First-principles data

compound; symmetry; case; method; result; experimental value
Ti2Ni3Zn; P-3m1; -; r²SCAN; "shear modulus G 56 GPa; modulus of elasticity in tension 152 GPa"; -
Lu3InN2; P63/mmc; -; r²SCAN; B0 121 GPa; -
Ni2Te; P-3m1; -; LDA; volume per atom 16 Å³/atom; -
ordered Zr0.75Ti0.25As; Pm-3m; -; r²SCAN; "site magnetic moment (max.) 1.06 Bohr magnetons; magnetization 0.00 T; abs((N_↑ − N_↓)/(N_↑ + N_↓)) at EF 0.00 %; energy by which FM order is favored over the best competing order -155 meV per magnetic atom"; -
Cr2Ir; Fd-3m; (210) surface, no spin; r²SCAN; surface energy γ 3.4 J/m²; -
SmPtSn; Pnma; -; r²SCAN; volume per atom 23 Å³/atom; -
Ga2AsSe (210); P4/mmm; -; PBEsol; E_vac − EF 4.7 eV; -
BaPdP2O7 (001); P-1; -; r²SCAN; valence band maximum below the vacuum level 7.2 eV; -
Li8SnO6; R-3; -; HSE06; formation energy per atom -1.9 eV/atom; -
K2Zn3S4 (112); Ibam; -; r²SCAN+rVV10; surface energy γ 0.5 J/m²; -
wurtzite-stannite Cu2CdSiSe4; -; -; r²SCAN+rVV10; volume per atom 22 Å³/atom; -
Sr3In4O9; R32; -; HSE06; "calculated minimum direct energy gap 3.05 eV; calculated E_gap with SO coupling 3.03 eV"; -
RbLiS; P4/nmm; -; r²SCAN+rVV10; volume per atom 23 Å³/atom; volume = 23.67 Å³/atom (diffraction)
Zn8In7GaP8S8; R3m; -; B3LYP; formation energy per atom -0.7 eV/atom; -
SrMg2Cd9; I4_1/amd; -; r²SCAN; B0 50 GPa; -
Na3Ba9Rh2; P-3m1; -; r²SCAN; B0 11 GPa; -
Ca5Bi3O; P63/mcm; (11-22) surface; r²SCAN; surface energy γ 0.5 J/m²; -
NaCu3O2; Ibam; -; HSE06; net magnetic moment μ 0.0 μB per atom; -
Hf3NbMn8; P3m1; isolated Cu impurity; r²SCAN; "E_sol(Cu) 0.19 eV; heat of solution of copper at its solubility limit 0.37 eV; Cu impurity relaxation volume Ω_rel -1.4 Å3; change in heat of solution ΔH_sol on going from the elemental reference to saturation 0.18 eV"; -
Ag2CdSiTe2Se2; Fmm2; V_Se⁰; r²SCAN+rVV10; vacancy-induced change in total magnetic moment 0.00 Bohr magnetons; -
Al2Te3; Cc; -; r²SCAN; B0 27 GPa; -
LiMnVO4 (010); Cmcm; -; r²SCAN+U; adsorption energy of atomic hydrogen on a surface anion 0.04 eV; -
ordered NiGe0.25Si0.75; P2_1/m; -; revTPSS; formation energy per atom -0.5 eV/atom; -
Dy2O2(CO3); Cmcm; -; r²SCAN; B0 146 GPa; -
LiIn(CN2)2; Pbcn; -; HSE06; "calculated minimum direct energy gap 4.33 eV; calculated E_gap with SO coupling 4.30 eV; D_calc 3.50 g/cm3; formation energy with respect to competing phases 45 meV per atom"; -
Cu16Zn8Ge8OS31; Cm; -; r²SCANh; formation energy per atom -0.6 eV/atom; -
CaGa2H2 (0001); P-3m1; -; r²SCAN; E_vac − EF 1.8 eV; -
Cs2TiAs2O8 (100); Pnma; -; the study of adsorption in HSE06 (starting from r²SCAN's structures); adsorption energy E_ads of H at the HSE06 level 0.00 eV; -
VB2O4; C2/c; -; HSE06; "site magnetic moment (max.) 2.18 Bohr magnetons; magnetization 0.00 T; energy by which FM order is favored over the best competing order -246 meV per magnetic atom"; -
orthorhombic LaScO3; Pnma; -; r²SCAN; "elongation of the equilibrium crystal shape 1.023; flatness of the equilibrium crystal shape 1.02; dominant facet family's share of the equilibrium crystal shape (ECS) area 59 %; Wulff-averaged surface energy 1.28 J/m²; 5 nm particle formation energy -3.696 eV/atom; ECS sphericity 0.93"; -
Ba2CuZn; P63/mmc; -; r²SCAN+rVV10; net magnetic moment μ 0.0 μB per atom; -
Mg2GaPN4; Pc; (010) surface; r²SCAN; valence band maximum below the vacuum level 4.8 eV; -